DFT results

Crystal  Space group  Case  Theory  Remark  Result  experimental value
cubic LaCoO3  -  -  PW91  -  net moment 0.27 μB/atom  LaCoO3 (phase not stated): saturation moment per atom = 0.14 μB (film, 10 K, epitaxially strained on LSAT(111))
HfVPtSe6  P3m1, trigonal  -  PBE+D3(BJ)  -  density 7.750 g/cm³; mean distance to the nearest neighbour 2.562 Å; lattice constant a 3.642 Å; lattice constant c 16.75 Å; mean distance from the V site to its 6 nearest neighbours 2.538 Å  -
Mn6RuPtC2  P4/mmm, tetragonal  -  LDA  doubtful  density of states within about 0.2 eV of the Fermi level 1.045 states/eV per atom; spin polarisation near the Fermi level -9.31 %; largest spin moment on one atom 2.507 μB  -
ordered PdGe0.5Si0.5  P21/m, monoclinic  (010) plane strained biaxially by +0.75%  PBEsol  -  volume 15.2 Å³/atom  -
In2GaAlSb4  P3m1, trigonal  -  PBE  -  density 5.079 g/cm³; mean distance to the nearest neighbour 2.757 Å; lattice constant a 4.531 Å; lattice constant c 14.96 Å; mean distance from the Sb site to its 4 nearest neighbours 2.786 Å  -
Ba2ZrSnO6  P4/mmm, tetragonal  (110) plane strained biaxially by +1.2%  PBEsol  -  computed smallest direct gap 3.396 eV  unstrained BaZr0.5Sn0.5O3 (alloy, Pm-3m): band gap = 4.2 eV (UV-vis diffuse reflectance at room temperature)
Fe4Ni  Fmmm, orthorhombic  (001) plane strained biaxially by -2%  WC  -  density of states within about 0.2 eV of the Fermi level 0.986 states/eV per atom; spin polarisation near the Fermi level 3.64 %; largest spin moment on one atom 2.366 μB  -
SnSe  -  two-dimensional crystal  HSE06@PBE  -  electron affinity 3.20 eV  -